hexagonal HoSH (space group P$\bar{6}$m2, hexagonal) by DFT-PBEsol → lattice constant a 3.678 Å, lattice constant c 3.649 Å, density 7.692 g/cm³, mean distance to the nearest neighbour 2.349 Å
Ni3Au2Zn3 (space group P-4m2), +0.75% uniaxial strain along [001] by DFT-PBEsol → volume 13 Å³/atom
Au4Ag (space group I4/m) by SCAN → density of states within about 0.2 eV of the Fermi level 0.264 states/eV per atom
cubic VPtPdCu (space group F$\bar{4}$3m, cubic) by hybrid DFT (HSE06) → density of states within about 0.2 eV of the Fermi level 0.607 states/eV per atom, mean Fermi velocity 2.971 10⁵ m/s
monoclinic Mg$_{6}$Zn$_{4}$Se$_{2}$TeS$_{7}$ (space group Pm, monoclinic) by PET-OMat-S (machine-learned potential) → volume 24 Å³/atom
tetragonal CsCd$_{4}$N$_{2}$As (space group P4/mmm, tetragonal) by DFT-PBEsol → elastic constant C11 96.22 GPa, elastic constant C12 29.12 GPa, elastic constant C13 16.58 GPa, elastic constant C33 57.99 GPa, elastic constant C44 -3.35 GPa
monoclinic Ba$_{2}$Sc$_{2}$O$_{5}$ (space group C2/m, monoclinic) by MACE-MPA-0 (machine-learned potential) → energy of formation -3.2 eV/atom
orthorhombic NbPt$_{2}$ (space group Immm, orthorhombic) by hybrid DFT (HSE06) → volume 16 Å³/atom; vs lab value: volume 15.60 Å³/atom (diffraction)
rhombohedral Mg$_{4}$Pd$_{3}$Cu (space group R$\bar{3}$m, rhombohedral) by hybrid DFT (HSE06) → calculated band gap 0.0 eV
Pt2NiAg3 (space group C2/m) by hybrid DFT (HSE06) → energy of formation 0.1 eV/atom
rhombohedral CuNbO$_{3}$ (space group R$\bar{3}$, rhombohedral) by rMS-RPBEl (remark: doubtful: it includes the strain energy of another functional's geometry) → energy of formation -1.7 eV/atom
triclinic C$_{26}$H$_{8}$I$_{2}$F$_{14}$N$_{2}$O$_{4}$ (space group P$\bar{1}$, triclinic) by DFT (LDA) → volume 11 Å³/atom
monoclinic Cu$_{2}$MgSiSSe$_{3}$ (space group Cm, monoclinic) by DFT-PBEsol → energy of formation -0.6 eV/atom
trigonal MgLaNi$_{2}$Ga$_{2}$ (space group P$\bar{3}$m1, trigonal) by TPSS (remark: doubtful: it includes the strain energy of another functional's geometry) → energy of formation -0.5 eV/atom
Zr3Pd4In2 (space group P-3m1), at 6 GPa by HISS → calculated band gap 0.0 eV
LiH3NI (space group P21) by DFT (LDA) (remark: doubtful) → hole mass (harmonic mean over directions) 1.026 m_e